Simulation summary

crystal  space group  system  functional  remark  result  experimental value
L12 Pd3Y  Pm-3m  -  DFT-r2SCAN  -  volume 17 Å³/atom  volume 16.83 Å³/atom (diffraction)
TbRbSe2  R-3m  -  r2SCANh  -  lattice constant a 4.232 Å; lattice constant c 23.834 Å  a = 4.22, c = 23.631 Å (153 K, X-ray diffraction)
alpha-BiB3O6  C2  -  B3LYP  it relaxed far from the starting structure  static dielectric constant 8  static permittivity 13.8 (α, single crystal, 298 K, component eps33, constant stress)
CoFe2O4  Imma  -  RPBE  -  spin moment of Co 2.43 μB; spin moment of Fe 3.57 μB  -
TbB4  P4/mbm  -  r2SCAN+rVV10  -  volume 10 Å³/atom  volume 10.25 Å³/atom (diffraction)
skutterudite CoAs3  -  -  BEEF-vdW  -  volume 18 Å³/atom  volume 17.26 Å³/atom (diffraction)
Th2Se5  Pbcn  -  LAK  -  volume 26 Å³/atom  volume 24.07 Å³/atom (diffraction)
Sn2Co3S2  R-3m  -  MS2  -  net magnetic moment 0.1 μB/atom  saturation moment per atom 0.13 μB (shandite)
ZnY2BaO5  Pnma  -  DFT-r2SCAN  -  static dielectric constant 19  static permittivity 15.4 (ceramic, microwave frequency)
half-Heusler PtYSb  -  single point on the r2SCAN geometry  r2SCAN with spin-orbit coupling  -  calculated band gap 0.2 eV  band gap 0.16 eV (high-temperature resistivity)
tetragonal PtS  -  -  vdW-DF2  -  formation energy -0.5 eV/atom  formation enthalpy -81.6 kJ/mol (cooperite)
rock-salt EuTe  -  -  DFT-PBE  -  isotropic shear modulus 23.3 GPa; isotropic Young's modulus 56.8 GPa; isotropic Poisson's ratio 0.218; elastic constant C11 89.3 GPa; elastic constant C12 5.8 GPa; elastic constant C13 5.8 GPa  C11 93.6 GPa (single crystal, 77.6 K, ultrasonic velocities), C12 6.7 GPa (77.6 K)